DFT results

[PBEsol+D3(BJ)] alpha-BeO, +0.8% uniaxial strain along [0001]: volume = 6.8 Å³ per atom; vs experiment: unstrained BeO (P63mc): volume = 6.90 Å³/atom (diffraction)
[PBE] ScGa3O6 in Cm: formation energy = -2.19 eV per atom
[HSE06] TlBiS2 in P-6m2: calculated band gap = 0.00 eV; vs experiment: TlBiS2 (R-3m): band gap = 0.4 eV
[SevenNet-l3i5 (machine-learned potential)] HfSnSi4Ge6 in C222: lowest optical phonon at the zone centre (negative if imaginary) = 50.89 cm⁻¹
[PW91] Zr2TaCo2Si3 in Cmc21, +1.6% biaxial strain in the (001) plane: density of states within about 0.4 eV of the Fermi level = 0.654 states/eV per atom
[HSE06@PBE] HgZn3Te4 in Amm2, -2% uniaxial strain along [010]: calculated smallest direct gap = 1.473 eV
[GW (G0W0 from PBE)] LaScO3 in P-3m1: calculated band gap = 4.90 eV; vs experiment: LaScO3 (Pnma): band gap = 6.0 eV (onset of optical conductivity)
[PBEsol] Al2AsP in R3m, +1.5% biaxial strain in the (11-20) plane (remark: without LO-TO splitting): highest zone-center phonon = 427 cm⁻¹
[r2SCAN] YScPb in I4/mmm: volume = 27.2 Å³ per atom
[MEAM (force field)] 15R-SiC, -0.5% biaxial strain in the (0001) plane: volume = 10.3 Å³ per atom; vs experiment: unstrained SiC (P3m1): volume = 10.34 Å³/atom (diffraction)
[Tersoff (force field)] α-quartz SiO2, -1% biaxial strain in the (0001) plane: volume = 13.6 Å³ per atom; vs experiment: unstrained SiO2 (P3121): volume = 12.56 Å³/atom (diffraction)
[LDA] MgAg2SiTe4 in I-4: hole mass (harmonic mean over directions) = 0.219 m_e
[PBE] TaNb2C3 in P-3m1, on the lattice of TaNb2N3: density of states within about 0.2 eV of the Fermi level = 0.301 states/eV per atom
[LDA] InGaO3 in R-3, +3.6% biaxial strain in the (0001) plane: volume = 11.4 Å³ per atom; vs experiment: unstrained InGaO3 (P63/mmc): volume = 11.42 Å³/atom (diffraction)
[LDA] NaCl-type CuO: volume = 8.9 Å³ per atom; vs experiment: CuO (C2/c): volume = 9.85 Å³/atom (diffraction)
[MACE-MPA-0 (machine-learned potential)] WCr3N4 in P-6m2 (remark: without LO-TO splitting): highest zone-center phonon = 537 cm⁻¹
[LDA] CuTe in P63mc: density of states within about 0.4 eV of the Fermi level = 0.676 states/eV per atom
[PBE] Sn2GeSi3N8 in C2, +0.8% biaxial strain in the (001) plane: lattice constant a = 9.800 Å, lattice constant b = 6.979 Å, lattice constant c = 6.835 Å, density = 5.047 g/cm³, mean distance to the nearest neighbour = 1.809 Å, shortest distance from N to its first shell of neighbours = 1.745 Å
[r2SCAN] ZnSnPAs in Pmm2, +1% uniaxial strain along [010]: volume = 23.9 Å³ per atom
[LDA] hcp Ni, -1.6% uniaxial strain along [1-100]: volume = 10.0 Å³ per atom; vs experiment: unstrained Ni (Fm-3m): volume = 10.94 Å³/atom (diffraction)
[MACE-MPA-0 (machine-learned potential)] Cu4AlGa3O8 in P-3m1: formation energy = -1.64 eV per atom
[LDA] SnHgSeTe, nanosheet: density of states within about 0.2 eV of the Fermi level = 0.346 states/eV per atom
[PBE] L10 NiZn in P4/mmm, -0.5% uniaxial strain along [110]: density of states within about 0.2 eV of the Fermi level = 0.315 states/eV per atom, energy relative to the unstrained cell = 0.111 meV/atom, uniaxial stress, positive in tension = -0.495 GPa
[PBE] HfTiN2 in Pmmn: longest distance from N to its first shell of neighbours = 2.270 Å